We ran PBE+U on La2CoO4 [I4/mmm] and found that its magnetization M is 0.00 μB per atom.
We ran HSE06 on SrMn2Sb2 [I4_1md] and found that its site magnetic moment (max.) is 4.41 μ_B and its magnetization is 0.00 T.
We ran r²SCAN+U on Sr2MnTcO6 [I4/m] and found that its site magnetic moment (max.) is 3.26 μ_B, its magnetization is 0.20 T, its magnitude of the spin polarisation of the Fermi-level density of states is 90 % and its E(lowest non-FM order) − E(FM) is 30 meV per magnetic atom.
In the lab, VO (Fm-3m) shows a volume of 8.57 Å³/atom (diffraction). When vanadium(II) oxide [Immm] is calculated with PBE+U, the average volume per atom is 10.4 Å³ per atom.